Simulation summary

- CuNbO3 in C2/m, -3% biaxial strain in the (100) plane: DD-RSH-CAM calculated minimum vertical band gap 3.092 eV [experiment: unstrained CuNbO3 (C2/m): smallest direct gap 2.09 eV (powder, diffuse reflectance)]
- SnS in Cmc2₁, under 2 GPa: PBE0 calculated minimum vertical band gap 1.920 eV [experiment: SnS (orthorhombic, Pnma) at ambient pressure: smallest direct gap 1.3 eV (bulk)]